potassium thallium bromide (K2TlBr3) (No. 71) / r2SCAN / volume per atom 36.5 Å³ per atom
AuCu3-type lanthanum tristannide / r2SCAN / volume per atom 27.6 Å³ per atom [expt.: volume 27.17 Å³/atom (diffraction)]
Co3PtNi2 (I41/amd), +1.2% biaxial strain in the (001) plane / PBEsol / volume per atom 11.4 Å³ per atom
CN4Ta3V2 (No. 156) / r2SCAN / volume per atom 10.1 Å³ per atom
β-cobalt tetraborate, ferromagnetic (001) sheets with alternating magnetization / r2SCAN / volume per atom 7.6 Å³ per atom
Ni2CoAl4 intermetallic (No. 166) / r2SCAN / volume per atom 14.4 Å³ per atom
ordered Sr0.5Ca0.5Mg2O3 (No. 12), (001) in-plane biaxial strain of +0.5% / PBEsol / volume per atom 11.9 Å³ per atom
ClF3Ge (No. 36), at a pressure of 3 GPa / optB88-vdW / volume per atom 15.8 Å³ per atom
ordered ScAs0.5Sb0.5 (No. 74) / r2SCAN / volume per atom 23.0 Å³ per atom
Pb6CdSnSe8 (P2/m) / PBEsol / volume per atom 27.2 Å³ per atom
ordered MgCd0.25Hg0.75LaIn (No. 215) / r2SCAN+SOC / volume per atom 26.1 Å³ per atom
antimony trioxide (No. 63) / rev-vdW-DF2 / volume per atom 17.1 Å³ per atom [expt.: Sb2O3 (Fd-3m): volume 17.17 Å³/atom (diffraction)]
CsBrF2 (R-3m) / vdW-DF-cx / volume per atom 31.3 Å³ per atom
ordered TiAuAl0.5In0.5 (No. 115) / r2SCAN+rVV10 / volume per atom 19.5 Å³ per atom
AgCu4CoSn2 intermetallic (No. 25), (010) in-plane biaxial strain of -1% / optPBE-vdW / volume per atom 15.3 Å³ per atom
MgCa intermetallic (No. 221) / HSE06 / volume per atom 31.6 Å³ per atom
Ni3AuSn2 (P63/mmc), +1.5% biaxial strain in the (0001) plane / r2SCAN / volume per atom 16.8 Å³ per atom
AuCu7 intermetallic (No. 225) / PBEsol / volume per atom 12.2 Å³ per atom
sodium antimonate (No. 63), under uniaxial strain of +2% in the [010] direction / r2SCAN / volume per atom 11.5 Å³ per atom [expt.: unstrained NaSbO3 (R-3): volume 12.92 Å³/atom (diffraction)]
indium chromium nickel selenide (InCr4NiSe8) (No. 216) / vdW-DF2 (remark: doubtful: the cell isn't fully relaxed) / volume per atom 23.5 Å³ per atom
silver uranium oxide (Ag2UO4) (No. 65) / r2SCAN+D3(BJ) / volume per atom 16.2 Å³ per atom
CGe3Si2 (No. 8) / PET-OMAD-S (machine-learned potential) / volume per atom 17.4 Å³ per atom
ordered In0.125Ga0.875Se0.625S0.375 (No. 156), (0001) in-plane biaxial strain of -4.5% / PET-MAD-S 1.6+D3(BJ) (machine-learned potential) / volume per atom 22.2 Å³ per atom
Ag8Cu (P-3m1) / GFN1-xTB (tight binding) / volume per atom 18.4 Å³ per atom